r2SCAN+D3(BJ) predicts that Bi_Se (site 3 of 3) in MoSSe (#156) (sublattice concentration 1/12) (remark: doubtful: the moment doesn't fit the electron count, so bands are partly filled on this k-mesh) has a theoretical largest energy gap near the Fermi level of 0.390 eV and a theoretical HOMO-LUMO gap of 0.000 eV. Measurements on MoSSe (Janus 1H monolayer, P3m1) find an optical gap of 1.75 eV (monolayer, 77 K, photoluminescence).
DFT (r2SCAN) gives ScTaN2 (#194) a unit cell dimension a of 3.064 Å, a unit cell dimension c of 10.62 Å, a density of 9.769 g/cm3, an average nearest-neighbor distance of 2.209 Å and a shortest interatomic contact of 2.207 Å. As measured, it has a = 3.053, c = 10.569 Å (ScMN2-type (inverse MAX phase), powder X-ray diffraction).
PET-OMat-S (machine-learned potential) predicts that SnZnHg2S4 (#111) has a formation enthalpy of -0.28 eV atom⁻¹.
hybrid DFT (HSE06) predicts that PdRh4Pt3Ag4 (#8) has a density of states within about 0.4 eV of the Fermi energy of 0.784 states/eV per atom and an E_mix (ref. RhPtAg and PdRhAg, both P2/m) of -5.951 meV/atom.
r2SCAN+SOC gives the (001) Ca8Y surface (#139) (d_slab = 10.9 Å) a theoretical band gap of 0.00 eV.
r2SCAN+D3(BJ) gives a two-dimensional (2D) nanosheet of ZnIn2S4 (#160) (thickness 1 layer) an average nearest-neighbor distance of 2.410 Å, a thickness t measured between outermost atomic centres of 9.419 Å and a unit cell dimension a of 3.871 Å.
hybrid DFT (HSE06) gives Sn_Ga in Nb10Ga6C (#162) (sublattice concentration 1/12) an energy of substitution of 0.50 eV.
DFT (r2SCAN) gives H_i⁰ in ZnO (#156) (30-atom supercell) a maximum atomic displacement in the host lattice of 0.632 Å.
DFT (PBEsol) gives Fe substituting for Al in monoclinic AlNbO4 (C2/m) (25% Fe) (remark: doubtful) a theoretical largest energy gap near the Fermi level of 1.094 eV.
DFT (r2SCAN) predicts that Sb_As (next to 1 As and 3 Re) in Re3As7 (#229) (sublattice concentration 1/28) has an energy of substitution of 0.49 eV.
HSE06+D3(BJ) gives Mg substituting for Cu (site 1 of 2) in Cu2ZnSnO4 (Pmm2) (1 in 8) (remark: doubtful: it includes the strain energy of another functional's geometry) an energy of substitution of -4.02 eV.
GFN1-xTB (tight binding) gives Al substituting for Si (site 3 of 3) in NbSi7C8 (P-4m2) (1 in 14) a density of states within about 0.4 eV of the Fermi energy of 0.336 states/eV per atom.
hybrid DFT (HSE06) predicts that VMo11 (Immm) (remark: doubtful: it includes the strain energy of another functional's geometry) has a formation enthalpy of -0.04 eV atom⁻¹.
DFT (r2SCAN) gives Ge_Si in U3Si (#140) (25% Ge doping) a density of states within about 0.4 eV of the Fermi energy of 1.933 states/eV per atom.
DFT (r2SCAN) gives the (101) surface of TaNb4Mn5 (P4/mmm) (11.9 Å film) an average nearest-neighbor distance of 2.525 Å, a slab thickness between the outermost nuclei of 11.12 Å and a shortest interatomic contact of 2.358 Å.
hybrid DFT (HSE06) gives MnRuNiGa (#216) a total magnetic moment per atom of 1.09 Bohr magnetons per atom.
TM predicts that the (11-20) W4C3 surface (#166) (d_slab = 7.5 Å) (remark: doubtful: it includes the strain energy of another functional's geometry) has a specific surface energy of 2.89 J m⁻².
DFT (PBEsol) predicts that Ag6P2TeS7 (Pm) has an E_mix (ref. Ag3PS4 and Ag3PTe4, both Pmn21) of 16.37 meV/atom.
r2SCAN+rVV10 gives V_Mo⁰ (next to 1 Co, 10 Mo and 3 Ti) in TiMo6Co (#12) (24-atom supercell) a density of states within about 0.4 eV of the Fermi energy of 0.835 states/eV per atom, a spin polarisation near the Fermi level of 7.74 %, a total spin moment per cell of 6.298 Bohr magnetons and a maximum spin magnetic moment on a single atom of 1.848 Bohr magnetons.
BLYP gives Ni3Ga2Al (P-3m1) (remark: doubtful: it includes the strain energy of another functional's geometry) a formation enthalpy of -0.30 eV atom⁻¹.
hybrid DFT (HSE06) gives TiPtS3O (#8) (remark: doubtful: it includes the strain energy of another functional's geometry) an E_mix (ref. TiPtO4 and TiPtS4, both I41md) of 61.33 meV/atom.
DFT (LDA) gives the (10-10) Ca2YGa6 surface (#191) (d_slab = 6.3 Å) a theoretical band gap of 0.00 eV.
HSE12s predicts that In_Cu in Pt7Cu (#225) (sublattice concentration 1/4) has a density of states within about 0.4 eV of the Fermi energy of 0.832 states/eV per atom.
BEEF-vdW gives a two-dimensional (2D) nanosheet of NbMo3S4Se4 (#8) (thickness 1 layer) (remark: doubtful: it includes the strain energy of another functional's geometry) a formation enthalpy of -0.76 eV atom⁻¹.
OFR2 gives the (100) LaTl5S4 surface (#12) (d_slab = 16.6 Å) an EA of 3.49 eV.
DFT (r2SCAN) predicts that the (100) HfCo4Ge6 surface (#121) (d_slab = 9.2 Å) has a theoretical band gap of 0.00 eV.
AM05 gives MgTiRhPt (#111) (remark: doubtful) a density of states within about 0.4 eV of the Fermi energy of 0.694 states/eV per atom.
mBEEF gives Rb_Ba (9-fold site) in Ba3Sc4O9 (#166) (8.33% Rb doping) (remark: doubtful: the moment doesn't fit the electron count, so bands are partly filled on this k-mesh) a theoretical largest energy gap near the Fermi level of 4.190 eV and a theoretical HOMO-LUMO gap of 0.000 eV.
hybrid DFT (HSE06) gives In_Te in beta-TeO3 (sublattice concentration 1/8) a theoretical largest energy gap near the Fermi level of 1.740 eV, a theoretical HOMO-LUMO gap of 0.249 eV, a total spin moment per cell of 3 Bohr magnetons and a maximum spin magnetic moment on a single atom of 0.371 Bohr magnetons. Measurements on undoped TeO3 (R-3c) find an optical gap of 3.1 eV (at an unstated temperature, by diffuse reflectance).
r2SCAN+rVV10 predicts that Sb_Zn in Hg3ZnS4 (#215) (sublattice concentration 1/4) has a theoretical largest energy gap near the Fermi level of 0.661 eV and a theoretical HOMO-LUMO gap of 0.000 eV.
DFT (PBEsol) gives a (11-20)-oriented film of Cs3Rb3Bi2 (slab thickness of about 10 Å) a unit cell dimension a of 11.15 Å, a cell parameter along the b axis of 11.72 Å, an average nearest-neighbor distance of 3.725 Å and a thickness t measured between outermost atomic centres of 7.327 Å.
DFT (PBEsol) gives ScTaO4 (#10) (remark: doubtful) an average electron effective mass of 1.45 m_e.